{"formula": "monoclinic ordered In₀.₅Ga₀.₅P₀.₅As₀.₅", "sg": "Cm, No. 8", "xc": "PBE", "theoretical energy band gap [eV]": 0.17}
{"formula": "monoclinic tin platinum selenide (SnPtSe₄)", "sg": "P2/m, No. 10", "case": "ultrathin sheet, 4 monolayers", "xc": "rVV10", "IP [eV]": 5.35}
{"formula": "monoclinic ordered Pb₂Mo₀.₅W₀.₅O₅", "sg": "Cm, No. 8", "xc": "PBE", "E_f [eV/atom]": -1.73}
{"formula": "tetragonal indium monotelluride (InTe)", "sg": "I4/mcm, No. 140", "expt.": "formation enthalpy -17.2 kcal/mol (298 K)", "xc": "LDA", "E_f [eV/atom]": -0.26}
{"formula": "rhombohedral ordered NiS₀.₅Te₀.₅", "sg": "R3m, No. 160", "xc": "PBE+D3(BJ)", "unit-cell parameter a [Å]": 3.576, "c lattice constant [Å]": 17.96, "mass per unit volume [g cm⁻³]": 6.940, "mean NN distance [Å]": 2.319, "average interlayer distance d [Å]": 5.986}
{"formula": "trigonal ZrSeTe", "sg": "P3m1, No. 156", "case": "ultrathin sheet, 1 layer thick", "xc": "r2SCAN+rVV10", "cleaving energy [J/m2]": 0.30}
{"formula": "NiAs2", "sg": "Fm-3m", "case": "(111) surface, 13.4 Å film", "xc": "PBEsol", "mean NN distance [Å]": 2.481, "slab thickness between the outermost nuclei [Å]": 11.53, "shortest interatomic contact [Å]": 2.464}
{"formula": "trigonal TiAsCl", "sg": "P3m1, No. 156", "xc": "PBE+D3(BJ)", "second-order elastic constant C13 [GPa]": 10.96, "second-order elastic constant C33 [GPa]": 49.76, "second-order elastic constant C44 [GPa]": 14.06}
{"formula": "HfZrTi2O8", "sg": "P1", "xc": "PBEsol", "E_f [eV/atom]": -3.32}
{"formula": "sapphire (aluminum oxide)", "case": "(0001) surface, 6.6 Å thick film", "xc": "HSE06@PBE", "IP [eV]": 8.18}
{"formula": "Al5P3As2", "sg": "Cm", "case": "neutral Al vacancy (site 2 of 5), 30-atom cell, from the pure elements", "xc": "PBEsol", "remark": "doubtful", "ΔE_f [eV]": 3.95}
{"formula": "monoclinic ordered SnS₀.₅Se₁.₅", "sg": "Pc, No. 7", "case": "ultrathin sheet, 2 monolayers", "xc": "TPSS", "remark": "doubtful", "IP [eV]": 6.08}
{"formula": "orthorhombic ordered GaP₀.₂₅As₀.₇₅", "sg": "Amm2, No. 38", "case": "neutral Pᵢ, 32-atom simulation cell", "xc": "PBEsol", "maximum displacement of a host atom from its unrelaxed position [Å]": 0.895}
{"formula": "triclinic ZrGeSi₂N₄O₂", "sg": "P1, No. 1", "xc": "PBEsol", "electron effective mass m* [m₀]": 1.37}
{"formula": "Ga4TeSe2S", "sg": "P3m1", "case": "neutral Ga vacancy (site 3 of 4), 32-atom cell, from the pure elements", "xc": "PBE+D3(BJ)", "ΔE_f [eV]": 1.24}
{"formula": "w-indium nitride", "expt.": "volume 15.39 Å³/atom (diffraction)", "xc": "PBE+D3", "V/N [Å3/atom]": 16.2}
{"formula": "rhombohedral nickel(II) oxide (NiO)", "sg": "R3̄m, No. 166", "case": "Sb_Ni, 1 of 14 replaced", "xc": "PBEsol", "substitutional energy [eV]": 1.31}
{"formula": "4H-silver", "case": "(0001) surface, 7.0 Å thick film", "expt.": "Ag (Fm-3m): mean surface energy 1.14 J/m²", "xc": "SCC-DFTB (tight binding)", "surface energy σ [J/m2]": 1.11}
{"formula": "PtNi3", "sg": "C2/c", "case": "(001) surface, 5.5 Å film", "xc": "PBE", "mean density of states in a window of roughly ±0.2 eV centred on E_F [states/eV per atom]": 1.621, "spin polarization around the Fermi energy [%]": -74.92, "largest single-site spin moment (m_max) [μB]": 0.849}
{"formula": "C15b ZrNi₅", "xc": "AM05", "largest single-site spin moment (m_max) [μB]": 0.172}
{"formula": "GaAlN2", "sg": "Pmc21", "case": "(010) surface, 16.3 Å film", "xc": "PBEsol", "mean NN distance [Å]": 1.880, "slab thickness between the outermost nuclei [Å]": 14.38, "shortest interatomic contact [Å]": 1.806}
{"formula": "tetragonal KLi₂PS₄", "sg": "I4̄2m, No. 121", "case": "(100) surface, 9.8 Å thick film", "xc": "PBE", "mean NN distance [Å]": 2.307, "slab thickness between the outermost nuclei [Å]": 8.974, "shortest interatomic contact [Å]": 2.037}
{"formula": "orthorhombic PtPdSn₈ intermetallic", "sg": "C222, No. 21", "xc": "PBE", "V/N [Å3/atom]": 24.9}
{"formula": "MgCdHg3S5", "sg": "Imm2", "case": "Ag substituting for Hg (site 3 of 3), 16.7% Ag", "xc": "r²SCAN", "remark": "doubtful: the moment doesn't fit the electron count, so bands are partly filled on this k-mesh", "theoretical largest energy gap near the Fermi level [eV]": 0.665, "theoretical ε(lowest unoccupied) − ε(highest occupied) [eV]": 0.000}
{"formula": "tetragonal lithium copper bromide (LiCuBr₂)", "sg": "P4̄m2, No. 115", "case": "ultrathin sheet, 2 monolayers", "xc": "PBE+D3(BJ)", "electron affinity [eV]": 3.30}
{"formula": "trigonal ordered Ge₀.₇₅Si₀.₂₅", "sg": "P3m1, No. 156", "case": "neutral Ge_Si (site 1 of 3), supercell of 36 atoms, under germanium-rich conditions", "xc": "PBEsol", "remark": "doubtful: it includes the strain energy of another functional's geometry", "ΔE_f [eV]": 0.05}
{"formula": "cubic Be₂MnCo intermetallic", "sg": "Fm3̄m, No. 225", "case": "(110) surface, 5.6 Å thick film", "xc": "PBE", "remark": "doubtful: it includes the strain energy of another functional's geometry", "surface energy σ [J/m2]": 2.81}
{"formula": "NaAgSc2TeSe3", "sg": "Pmmm", "xc": "r²SCAN", "E_f [eV/atom]": -1.26}
{"formula": "monoclinic AsP₂N₅", "sg": "Cm, No. 8", "xc": "PBEsol", "harmonic average of the effective mass of holes over crystal directions [m₀]": 1.127, "G_H [GPa]": 91.19, "E_Hill [GPa]": 214.3, "highest Γ-point phonon frequency of the simulation cell [cm⁻¹]": 1118, "energy of mixing ΔE_mix (reference states: P₃N₅ and As₃N₅, both in space group Imm2) [meV atom⁻¹]": 4.917, "Hill-averaged Poisson ratio": 0.175}
{"formula": "WSSe", "sg": "R3m", "case": "sheet, 5 layers", "xc": "PBEsol+D3(BJ)-ATM", "remark": "doubtful", "electron work function [eV]": 3.34}
{"formula": "BeSnAs2", "sg": "R3m", "xc": "MACE-MPA-0+D3(BJ) (machine-learned potential)", "second-order elastic constant C44 [GPa]": 24.04, "Hill-averaged Poisson ratio": 0.310, "polycrystalline longitudinal elastic wave velocity v_l [km/s]": 4.624, "v_t (polycrystal) [km/s]": 2.425, "Debye temperature Θ_D from the average sound velocity [K]": 287.7}
{"formula": "monoclinic ordered Sn₀.₅GeSi₁.₅N₄", "sg": "Pm, No. 6", "case": "Bi_Ge (site 1 of 2), 1 of 4 replaced", "xc": "PBE", "remark": "doubtful", "total magnetization of the cell [μB]": 0.125, "largest single-site spin moment (m_max) [μB]": 0.037}